Computed values

Formula & Space group & Method & Result & experimental value \\
\hline
Pd₄GaAl₅ & P3̄m1, No. 164 & DFT (r2SCAN) & formation energy from the elements -0.76 eV atom⁻¹ & - \\
Ti₅ON₄ & R3̄m, No. 166 & DFT (r2SCAN) & calculated electronic band gap 0.00 eV & - \\
rutile-type TaO₂ & - & r2SCAN+rVV10 & V/N 11.6 Å^3/atom & TaO2 (I41/a): volume = 11.31 Å³/atom (diffraction) \\
CaGeP₂S₆ & P2₁, No. 4 & DFT (r2SCAN) & ion-clamped dielectric constant 5.76; frequency of the lowest Γ-point optical mode 57 1/cm; highest zone-centre vibrational frequency including the LO shift 657 1/cm; lowest principal static relative permittivity 11.03 & - \\